| formula | symmetry | system | theory | remark | result | observed |
|---|---|---|---|---|---|---|
| RuB2 | Pmmn | -1% biaxial strain in the (100) plane | MACE-MPA-0 (machine-learned potential) | - | E_strain 3.652 meV atom⁻¹; average of the two in-plane principal stresses (tension taken as positive) -6.635 GPa | - |
| Ru3NiSi2 | P-4m2, no. 115 | - | PET-OMat-S (machine-learned potential) | without LO-TO splitting | ω_max(Γ) 407 cm⁻¹ | - |
| LiCaScF6 | P3, no. 143 | - | HSE06 hybrid DFT | doubtful | direction-averaged hole mass m_h (harmonic mean) 3.799 mₑ | - |
| Na2InPS4 | I-42m, no. 121 | - | r²SCAN+SOC | - | atomic volume 24.7 A^3/atom | - |
| VAl5 | P6322, no. 182 | - | SCAN+rVV10 | - | atomic volume 14.9 A^3/atom | - |
| Sn4S2SeTe | P4mm | - | SevenNet-0 (machine-learned potential) | without LO-TO splitting | ω_max(Γ) 207 cm⁻¹ | - |
| AuI | C2/m, no. 12 | - | PBEsol+D3(BJ)-ATM | - | lowest optical phonon frequency at Γ (imaginary shown as negative) 11.36 cm⁻¹ | - |
| Sc4BiSb3Se4 | I4mm, no. 107 | - | PET-OMat-S (machine-learned potential) | without LO-TO splitting | ω_max(Γ) 230 cm⁻¹ | - |
| BaSrZn2In2 | P-3m1, no. 164 | - | r²SCAN+SOC | - | ΔE_f -0.43 eV per atom | - |
| SrAgI3Br3 | P1 | - | PET-OMAD-S (machine-learned potential) | - | atomic volume 39.8 A^3/atom | - |
| InGa2B2P5 | R3m, no. 160 | pressure: 1.5 GPa | HISS | - | atomic volume 17.2 A^3/atom | - |
| LaPtNiSi | R3m, no. 160 | keeping the LaPtNiAl lattice | HSE06 hybrid DFT | - | electronic DOS in a window of about ±0.2 eV centered on the Fermi energy 0.406 states/eV per atom; average v_F 6.895 10⁵ m/s | - |
| Ba2MgO3 | P-3m1, no. 164 | - | SG4 | without LO-TO splitting | ω_max(Γ) 474 cm⁻¹ | - |
| Ga4TeS3H4 | P1, no. 1 | - | r²SCAN+D3(BJ) | doubtful: the cell and its end members may not have kept one structure | mixing energy relative to GaSH and GaTeH in the P1 structure 25.39 meV atom⁻¹ | - |
| Y2AlSi2 | Immm | +0.5% biaxial strain in the (001) plane | PET-OMAD-S (machine-learned potential) | - | E_strain 0.551 meV atom⁻¹; average of the two in-plane principal stresses (tension taken as positive) 0.884 GPa | - |
| WMoRu4Ag2 | Amm2, no. 38 | - | DFT (PBEsol) | - | elastic Debye temperature θ_D 347.2 K | - |
| LiLuPtSn | F-43m | - | SG4 | - | direction-averaged hole mass m_h (harmonic mean) 0.245 mₑ; arithmetic mean of the Voigt and Reuss shear moduli 62.49 GPa; polycrystalline Young's modulus (Hill) 157.8 GPa; C11 161.3 GPa; C12 85.44 GPa | - |
| ordered Zr2As0.75P0.25 | I4mm, no. 107 | - | DFT (PBEsol) | - | atomic volume 18.9 A^3/atom | - |
| K3InBr4 | I4/mmm, no. 139 | - | HSE06 hybrid DFT | - | calculated min. direct gap 3.103 eV | - |
| FeIn2 | Fmmm | - | DFT (PBEsol) | not the ground state | theoretical density 8.511 g/cm^3; average nearest-neighbor distance 2.703 angstrom; unit-cell edge length a 5.342 angstrom; cell length b 9.123 angstrom; unit-cell parameter c 9.142 angstrom; In-site bond length averaged over the 15 nearest neighbours 3.180 angstrom | - |
| HfPt4S10 | C2/m, no. 12 | - | rVV10 | without LO-TO splitting | ω_max(Γ) 337 cm⁻¹ | - |
| Hf2V2CN2 | Imm2, no. 44 | - | DFT (PBEsol) | - | electronic DOS in a window of about ±0.2 eV centered on the Fermi energy 0.570 states/eV per atom; arithmetic mean of the Voigt and Reuss shear moduli 131.0 GPa; polycrystalline Young's modulus (Hill) 331.9 GPa; Poisson's ratio ν_H in the Hill approximation 0.267; isotropic aggregate V_P 6.329 km/s; transverse elastic wave velocity in the polycrystal 3.571 km/s | - |
| WO2Cl2 | Pmc21, no. 26 | - | HSE06 hybrid DFT | - | calculated band gap E_g 3.24 eV | WO2Cl2 (Cc): band gap 2.8 eV (UV-vis diffuse reflectance) |
| InGaP2O8 | C2, no. 5 | - | PET-OMat-S (machine-learned potential) | - | atomic volume 15.9 A^3/atom | - |
| ordered Cd0.75Mg0.25Se | I-42m, no. 121 | - | r²SCAN0 | - | calculated band gap E_g 2.97 eV | - |
| Na2GeBr4 | Cmmm, no. 65 | - | r2SCAN meta-GGA | - | atomic volume 29.5 A^3/atom | - |
| TiZrNi | I4mm, no. 107 | - | DFT (PBEsol) | - | direction-averaged resistivity scaling figure of merit (ρ_0λ) 10.79 10⁻¹⁶ Ω m²; basal-plane ρλ 9.809 10⁻¹⁶ Ω m²; product of resistivity and electron mean free path along the c direction 13.47 10⁻¹⁶ Ω m²; Poisson's ratio ν_H in the Hill approximation 0.353; isotropic aggregate V_P 5.385 km/s; transverse elastic wave velocity in the polycrystal 2.564 km/s | - |
| RuPb2 | I4/mcm, no. 140 | pressure: 4.5 GPa | r2SCAN meta-GGA | - | electronic DOS in a window of about ±0.2 eV centered on the Fermi energy 0.762 states/eV per atom | - |
| Y4Hf3ZrBi4 | C2/m, no. 12 | - | r2SCAN meta-GGA | - | theoretical density 9.575 g/cm^3; average nearest-neighbor distance 3.101 angstrom; unit-cell edge length a 6.105 angstrom; cell length b 16.92 angstrom; unit-cell parameter c 6.105 angstrom; angle between the a and c axes of the conventional cell 90.25 degrees | - |
| Ti2Au4Ni2B | I4/mmm, no. 139 | - | HSE06 hybrid DFT | - | ΔE_f -0.03 eV per atom | - |
| KBaBi | F-43m, no. 216 | - | r²SCAN-L | - | electron band mass 0.21 mₑ | - |
| KNa2Au3As2 | R-3m, no. 166 | - | DFT (PBEsol) | - | ΔE_f -0.40 eV per atom | - |